With r2SCAN, we obtain for trigonal Al3Ti9CN2 (P-3m1, No. 164) a volume of 14.1 Å³/atom. With SevenNet-0 (machine-learned potential), we obtain for tetragonal Hf2BaSrO6 (P4/mmm, No. 123) a volume of 14.5 Å³/atom. With LDA, we obtain for Fe3CoPdIr (P3m1) a volume of 11.9 Å³/atom. Experimentally, SiC (R3m) has a volume of 10.34 Å³/atom (diffraction). With PET-OMAD-S (machine-learned potential), we obtain for 75R-SiC (R3m) a volume of 10.4 Å³/atom. Calculations on orthorhombic AlIn5Co6 (Cmmm, No. 65) with MACE-MPA-0 (machine-learned potential) yield a volume of 14.7 Å³/atom. In the lab, unstrained Ni3Ta (Pmmn) shows a volume of 12.22 Å³/atom (diffraction). With PBEsol, we obtain for orthorhombic Ni3Ta (-1.5% biaxial strain in the (001) plane) a volume of 11.7 Å³/atom. Calculations on trigonal SnGe2SeTe2 (P-3m1, No. 164) with PET-MAD-S 1.6 (machine-learned potential) yield a volume of 27.0 Å³/atom. Calculations on tetragonal Al2CuNiRu2 (P4mm, No. 99) (+0.5% uniaxial strain along [100]) with PBEsol yield a volume of 12.5 Å³/atom. With PET-OMat-S (machine-learned potential), we obtain for U2NiCdSn2 (P-6m2) a volume of 21.6 Å³/atom. With r2SCAN, we obtain for cubic CuPt2 (Fd-3m, No. 227) a volume of 16.2 Å³/atom. Calculations on tetragonal NbWV6 (P4/mmm, No. 123) with r2SCAN yield a volume of 14.2 Å³/atom. Calculations on CdZn4Se5 (I-4m2) with HSE06 yield a volume of 24.2 Å³/atom. Calculations on HfPd7 (Fm-3m) (at 3 GPa) with optPBE-vdW yield a volume of 15.6 Å³/atom. Calculations on PoSe2 (R-3m) with LDA yield a volume of 27.2 Å³/atom. Calculations on hexagonal Co3Ir3Mo2 (P-6m2, No. 187) with r2SCAN yield a volume of 13.3 Å³/atom. With r²SCAN+D3(BJ), we obtain for VNb2WSe8 (Pmm2) a volume of 21.4 Å³/atom. Calculations on cubic IrNbPb2O6 (Fm-3m, No. 225) with r2SCAN yield a volume of 13.0 Å³/atom. Calculations on trigonal Sn3HfS6Se2 (P3m1, No. 156) (+3% biaxial strain in the (10-10) plane) with PET-OMAD-S+D3(BJ) (machine-learned potential) yield a volume of 22.7 Å³/atom. With SevenNet-l3i5 (machine-learned potential), we obtain for chalcopyrite CdSiAs2 (I-42d) a volume of 24.8 Å³/atom. Calculations on Ta2NbWCo8 (P-4m2) with SevenNet-0 (machine-learned potential) yield a volume of 12.6 Å³/atom. With LDA, we obtain for orthorhombic AuTa (Cmme, No. 67) a volume of 16.8 Å³/atom. With SevenNet-l3i5 (machine-learned potential), we obtain for cubic AgSc5S8 (F-43m, No. 216) (+1% biaxial strain in the (111) plane) a volume of 22.5 Å³/atom. Calculations on triclinic C18H14O2Se2 (P-1, No. 2) (+3% biaxial strain in the (001) plane) with HSE06+D3 yield a volume of 11.3 Å³/atom. Experimentally, TaB2 (P6/mmm) has a volume of 8.90 Å³/atom (diffraction). With rMS-RPBEl, we obtain for AlB2-type tantalum diboride (P6/mmm, No. 191) a volume of 9.2 Å³/atom. Calculations on rhombohedral Ga2Al2Ca2Ba (R-3m, No. 166) with r2SCAN yield a volume of 27.3 Å³/atom. Calculations on tetragonal PdCeAs2 (P4/nmm, No. 129) with PBEsol yield a volume of 19.3 Å³/atom. Calculations on hexagonal Na2Zn2GeSn (P-6m2, No. 187) with PBEsol yield a volume of 20.4 Å³/atom. With PBEsol, we obtain for monoclinic Bi2ScSeS3Cl (Cm, No. 8) (-0.75% biaxial strain in the (001) plane) (remark: doubtful: it relaxed to a cell whose proportions differ from the given one's by over 8%) a volume of 22.7 Å³/atom. With r²SCAN+SOC, we obtain for trigonal In2Au3PdCa2 (P3m1, No. 156) a volume of 21.6 Å³/atom. With HSE06, we obtain for rhombohedral RuY (R-3m, No. 166) a volume of 20.2 Å³/atom. Calculations on trigonal Co8MoWTi2 (P3m1, No. 156) with EAM (force field) yield a volume of 13.0 Å³/atom. Calculations on orthorhombic MnCuSrGe2 (F222, No. 22) (I-4m2 order) with PBEsol yield a volume of 18.4 Å³/atom.